Computed values

At the WC level, LiCuAg3Zn4 (space group Imm2) shows an average DOS within approximately ±0.2 eV of the Fermi level of 0.272 states/eV per atom.

According to MS-PBEl, Nb2Co2SiGe (space group P-4m2, tetragonal) (uniaxial ε_[001] = +2.4%, ε⊥ = 0) has an E_strained − E_unstrained of 8.672 meV/atom and a uniaxial stress (tension positive) of 7.801 GPa.

At the TPSS level, C2H3AgClN (space group P21/m, monoclinic) (at 0.5 GPa) shows an average electron effective mass of 1.77 m_0.

At the r2SCAN level, Al7AsSb6 (space group I-4m2, tetragonal) shows a B0 of 58 GPa.

According to HSE06, ScRuZn5 (space group P4/mmm, tetragonal) has a calculated energy band gap of 0.0 eV.

According to HSE06+D3, InGaO3 (space group Cmc21) (-1% biaxial strain in the (010) plane) has an a-axis lattice constant of 3.216 Å, a unit-cell parameter b of 15.33 Å, a c of 5.106 Å, a mass per unit volume of 6.138 g/cm³, a mean nearest-neighbour (NN) spacing of 1.901 Å and a distance from indium to the closest atom in its first coordination shell of 2.102 Å.

At the SevenNet-0 (machine-learned potential) level, Mn3PbGe2 (space group P6/mmm, hexagonal) shows a mean atomic volume of 17 Å³ per atom.

According to PBEsol, PtCo2CuRuAl5 (space group Cm) (+3% uniaxial strain along [010]) has a mean atomic volume of 14 Å³ per atom.

According to PBEsol+DMFT, CoRh6Ag (space group P4/mmm) (remark: not the ground state) has a max. long-lived d moment (PM state) of 1.233 μB, a largest equal-time local magnetic moment of any d shell of 1.845 μB and a m*/m_band of 1.691.

Measurements on V3Pt (Pm-3m) find a volume of 15.04 Å³/atom (diffraction). At the PBEsol level, V3Pt (space group Pm-3m, cubic) shows a mean atomic volume of 14 Å³ per atom.

According to r2SCAN, Cr6IrRh (space group Pm-3, cubic) (biaxial ε∥ = +1%, (001) plane) has an average DOS within approximately ±0.2 eV of the Fermi level of 1.447 states/eV per atom and a mean biaxial stress (tension positive) of 4.874 GPa.

According to OFR2, Ca3Ta2O3Te4 (space group P63, hexagonal) has a mean atomic volume of 23 Å³ per atom.